Computed values

formula, symmetry, case, expt., functional, remark, result
ZrV₂O₇ (zirconium vanadate), Pa-3, "As_O center (next to 1 V), 1 in 28", "undoped ZrV2O7 (Pa-3): optical gap = 2.05 eV (ceramic, 298 K, UV-vis absorption)", HSE06, -, calculated widest gap near the Fermi level 1.694 eV; calculated gap between filled and empty levels 1.694 eV; net spin moment of the cell 1 μB; largest spin moment on one atom 0.403 μB
In₂GaAl₄P₇, Imm2, "neutral Al_In center, 28-atom cell", -, HSE06, -, calculated widest gap near the Fermi level 2.072 eV; calculated gap between filled and empty levels 2.072 eV
H₂InAsO₅, P-1, "Sn_As center, 1 in 4", -, PBEsol, doubtful, calculated widest gap near the Fermi level 1.605 eV
ZrBr₂I₂, P-1, -, -, PBE0, -, calculated widest gap near the Fermi level 3.627 eV; calculated gap between filled and empty levels 3.627 eV
RaAg₂SnS₄, I222, "neutral Sn_S center, 32-atom cell", -, HSE06, -, calculated widest gap near the Fermi level 0.597 eV; calculated gap between filled and empty levels 0.501 eV
AgAlO2, Pna21, "B substituting for Al, 1 in 8", undoped AgAlO2 (Pna21): band gap = 2.95 eV (powder), revTPSS, -, calculated widest gap near the Fermi level 0.732 eV; calculated gap between filled and empty levels 0.732 eV
Hf₂SnS₅Se, P3m1, -, -, vdW-DF2, -, calculated widest gap near the Fermi level 0.587 eV; calculated gap between filled and empty levels 0.587 eV
ordered Cd₀.₂₅Zn₀.₇₅S₀.₅Se₀.₅, P-4m2, "neutral Cdᵢ center, 32-atom cell", -, PBEsol, -, calculated widest gap near the Fermi level 0.544 eV; calculated gap between filled and empty levels 0.397 eV
ordered In₀.₅Al₀.₅As₀.₅Sb₀.₅, Pm, "P_Sb center (next to 1 Al and 3 In), 1 in 6", -, HSE06, -, calculated widest gap near the Fermi level 1.106 eV; calculated gap between filled and empty levels 1.106 eV
Mg₃HgZn₂Te₆, P3m1, "Tl_Hg center, 1 in 4", -, r2SCANh, doubtful, calculated widest gap near the Fermi level 0.426 eV; net spin moment of the cell 0.500 μB; largest spin moment on one atom 0.093 μB
Al₆Ge₅, R-3c, -, -, HSE06, -, calculated widest gap near the Fermi level 0.845 eV; calculated gap between filled and empty levels 0.845 eV
tetradymite-type Bi₂Se₂Te, -, "Cl_Te center, 1 in 7", "undoped Bi2Se2Te (alloy, R-3m): band gap = 0.25 eV (ARPES at 10-80 K)", r2SCAN+D3(BJ), -, calculated widest gap near the Fermi level 0.917 eV; calculated gap between filled and empty levels 0.000 eV
Ga₆AlSb₇, R3, -, -, PBE0, -, calculated widest gap near the Fermi level 1.719 eV; calculated gap between filled and empty levels 1.719 eV
columbite titanium dioxide, -, -, "TiO2 (Pbcn): optical gap = 3.18 eV (nanostructure, roughly, taken as an indirect gap, at an unstated temperature, by EELS and diffuse reflectance, on a nanocrystalline powder)", HSE12, -, calculated widest gap near the Fermi level 4.680 eV; calculated gap between filled and empty levels 4.680 eV
La₃InO₆, Cmc2₁, "As_O center (site 4 of 4), 1 in 24", -, DD-r2SCANH, -, calculated widest gap near the Fermi level 2.539 eV; calculated gap between filled and empty levels 2.539 eV; net spin moment of the cell 1 μB; largest spin moment on one atom 0.484 μB
ordered HfS₀.₅Se₁.₂₅Te₀.₂₅, Pm, "Br_Se center (site 5 of 5), 1 in 10", -, r2SCAN+rVV10, -, calculated widest gap near the Fermi level 0.327 eV; calculated gap between filled and empty levels 0.000 eV
brownmillerite-type dicalcium aluminate, -, "In_Al center (4-fold site), 1 in 8", -, HSE06, -, calculated widest gap near the Fermi level 4.397 eV; calculated gap between filled and empty levels 4.397 eV
BGe₁₁N₁₆, P1, -, -, HSE06, "doubtful: a hybrid seldom loses a moment, so this one has probably kept a false state from its start", calculated widest gap near the Fermi level 3.098 eV; calculated gap between filled and empty levels 0.000 eV; largest spin moment on one atom 0.217 μB
Sc₁₂TiCu₁₃O₂₆, R-3, -, -, r2SCAN0, doubtful, calculated widest gap near the Fermi level 3.574 eV
LiZn₂GaSe₄, I-42m, "neutral Ga_Zn center, 40-atom cell", -, HSE06, -, calculated widest gap near the Fermi level 2.386 eV; calculated gap between filled and empty levels 0.000 eV
α-cristobalite germanium dioxide, -, "Ti_Ge center, 1 in 8", "undoped GeO2 (rutile, P42/mnm): band gap = 4.6 eV (single crystal, spectroscopic ellipsometry)", HSE06, -, calculated widest gap near the Fermi level 5.634 eV; calculated gap between filled and empty levels 5.634 eV
Cs₂PbCl₂At₂, I4/mmm, "neutral Va_Pb center, 35-atom cell", -, r2SCAN, "doubtful: the moment doesn't fit the electron count, so bands are partly filled on this k-mesh", calculated widest gap near the Fermi level 3.233 eV; calculated gap between filled and empty levels 0.000 eV
ordered PbSe₀.₆₂₅Te₀.₃₇₅, R-3m, "Li_Pb center (site 2 of 4), 12.5% Li", -, PBEsol, -, calculated widest gap near the Fermi level 0.209 eV; calculated gap between filled and empty levels 0.000 eV
chalcopyrite CuBS₂, -, "Ti_Cu center, 25% Ti", "undoped CuBS2 (I-42d): band gap = 3.61 eV (powder, UV-Vis diffuse reflectance)", HSE06, "doubtful: the moment doesn't fit the electron count, so bands are partly filled on this k-mesh", calculated widest gap near the Fermi level 1.147 eV; calculated gap between filled and empty levels 0.000 eV; net spin moment of the cell 2.888 μB; largest spin moment on one atom 1.782 μB
Bi2O2Se, I4/mmm, "Ru substituting for Bi, 3.85% Ru", -, GAM, -, calculated widest gap near the Fermi level 0.259 eV; calculated gap between filled and empty levels 0.259 eV
BeCdSe₂, I-42d, -, -, r2SCAN, -, calculated widest gap near the Fermi level 2.316 eV; calculated gap between filled and empty levels 2.316 eV
Ga₁₄SiAl₅B₅As₂₅, Cm, -, -, mBEEF, -, calculated widest gap near the Fermi level 1.071 eV; calculated gap between filled and empty levels 0.000 eV
ordered Ga₀.₅Al₀.₅Cl₂, P2₁/c, "O_Cl center (site 2 of 4), 1 in 16", -, B1WC, -, calculated widest gap near the Fermi level 2.482 eV; calculated gap between filled and empty levels 1.867 eV; net spin moment of the cell 1 μB; largest spin moment on one atom 0.430 μB
Ga7NAs6, I-4m2, "Al substituting for Ga (site 2 of 4), 1 in 14", -, M08-SO, -, calculated widest gap near the Fermi level 2.632 eV; calculated gap between filled and empty levels 2.632 eV
CaB₄O₇ (calcium tetraborate), Pmn2₁, -, -, TPSSh, -, calculated widest gap near the Fermi level 7.787 eV; calculated gap between filled and empty levels 7.787 eV
POF, P2₁, "As_P center, 1 in 12", -, HSE06+D3(BJ), -, calculated widest gap near the Fermi level 5.140 eV; calculated gap between filled and empty levels 5.140 eV
MgCN2, P63/mmc, -, -, HSE06, -, calculated widest gap near the Fermi level 5.038 eV; calculated gap between filled and empty levels 5.038 eV